Calculated properties

formula, symmetry, case, experimental value, theory, remark, result
CuInY2, Fm-3m, -, -, HISS, without LO-TO splitting, highest Γ-point phonon frequency 156 cm-1
Cd3Hg2S8Zn3, P3m1, "-3% biaxial strain parallel to (0001), zero out-of-plane strain", -, DFT-PBEsol, -, lowest optical-branch frequency at the BZ center (negative for an imaginary mode) 12.99 cm-1
hexagonal perovskite BaNiO3, -, uniaxial [0001] strain of -1%, -, OFR2, -, calculated minimum direct band gap 1.373 eV
Cs2HfF6, P-3m1, -, -, DFT-PBEsol, without LO-TO splitting, highest Γ-point phonon frequency 582 cm-1
Cu2HgSnSe2Te2, Fmm2, -, -, optB86b-vdW, -, density of states N(E) averaged over approximately EF ± 0.2 eV 0.108 states/eV per atom
Au9NiPt2, C2/m, ε_biax = +1.5% in the (001) plane, -, DFT (r2SCAN), without LO-TO splitting, highest Γ-point phonon frequency 182 cm-1
Ta2V4W3, P-3m1, -, -, hybrid DFT (HSE06), doubtful: it includes the strain energy of another functional's geometry, formation enthalpy -0.04 eV/atom
Na3O6ScY2, C2/m, -, -, DFT (r2SCAN), -, lowest optical-branch frequency at the BZ center (negative for an imaginary mode) 120.2 cm-1; one-third of the trace of the high-frequency dielectric tensor 3.420; n∞ (orientational average) 1.849
AgAlCuIr, F-43m, -, -, hybrid DFT (HSE06), -, lowest optical-branch frequency at the BZ center (negative for an imaginary mode) 131.5 cm-1
Rh3Ru, P-6m2, -, -, AM05, -, density of states N(E) averaged over approximately EF ± 0.2 eV 1.341 states/eV per atom; mean carrier speed at the Fermi energy 4.029 10⁵ m/s
B2CoNi, Amm2, 8 GPa, -, HSE12s, -, calculated band gap 0.00 eV
PbSTe3Zn3, R3m, same cell size and shape as HgZn3STe3, -, HISS, -, calculated minimum direct band gap 1.625 eV
vacancy-ordered double perovskite Br6Cs2Sn, -, -, -, evGW0@r2SCAN, -, calculated band gap 3.98 eV
Hf3Se5Te, P31m, -, -, rev-vdW-DF2, -, VRH shear modulus G 22.75 GPa; Hill-averaged Young's modulus 55.39 GPa; stiffness matrix element C11 112.2 GPa; stiffness matrix element C12 22.79 GPa; stiffness matrix element C13 9.10 GPa
Ba3CuAg2O6, C2/m, -, -, hybrid DFT (HSE06), -, calculated band gap 0.00 eV
TaRh2Al, P4/mmm, -, -, hybrid DFT (HSE06), doubtful: it includes the strain energy of another functional's geometry, formation enthalpy -1.02 eV/atom
Al2C, P-3m1, -, -, r2SCAN+D3(BJ), -, density of states N(E) averaged over approximately EF ± 0.2 eV 0.137 states/eV per atom
ReB2-type B2Ru, -, -, B2Ru (Pmmn): volume = 8.97 Å³/atom (diffraction), DFT-PBEsol, -, V/N 8.8 Å^3/atom
GeNbNi, P-62m, -, -, PET-OMat-S (machine-learned potential), -, V/N 14.6 Å^3/atom
Cd2GeS4, I-4, -, -, hybrid DFT (HSE06), -, calculated band gap 2.79 eV
Nb2S5, C2/c, -, -, MACE-MPA-0 (machine-learned potential), -, V/N 21.1 Å^3/atom
Ba2CaH6, Fm-3m, -, -, optB88-vdW, -, stiffness matrix element C44 15.74 GPa; ν (Hill average) 0.215; longitudinal sound speed in the polycrystalline material 3.940 km/s; transverse acoustic velocity vT in polycrystalline form 2.375 km/s; θD from elastic constants 304.4 K
Cu4InY, F-43m, -, -, DFT (r2SCAN), -, V/N 15.4 Å^3/atom
ordered W1.5Mo0.5Ru, Cmmm, -, -, PET-OMat-S (machine-learned potential), without LO-TO splitting, highest Γ-point phonon frequency 243 cm-1
GeIrMgRu, F-43m, -, -, DFT-PBEsol, -, B0 209 GPa
ordered CdSe0.2Te0.8, R-3m, -, -, SevenNet-0 (machine-learned potential), -, V/N 27.9 Å^3/atom
AlGa3P3Sb, R3m, -, -, hybrid DFT (HSE06), -, largest normal-mode wavenumber at the simulation cell's Brillouin-zone center 408.4 cm-1
MgTi4AlC2, P-6m2, on the lattice of MgV4AlC2, -, hybrid DFT (HSE06), -, density of states N(E) averaged over approximately EF ± 0.2 eV 0.354 states/eV per atom
CaGeInRh3, P-6m2, -, -, PET-OMAD-S (machine-learned potential), -, B0 127 GPa
Cs2HgPbSe4, I-4, -, -, SOGGA11, -, formation enthalpy -0.58 eV/atom
Co2GeSiTa8, P422, -, -, hybrid DFT (HSE06), -, transverse acoustic velocity vT in polycrystalline form 2.686 km/s; θD from elastic constants 356.0 K
ordered Si0.3Ge0.7, R3m, ε_biax = -2% in the (0001) plane, -, GAM, -, V/N 22.4 Å^3/atom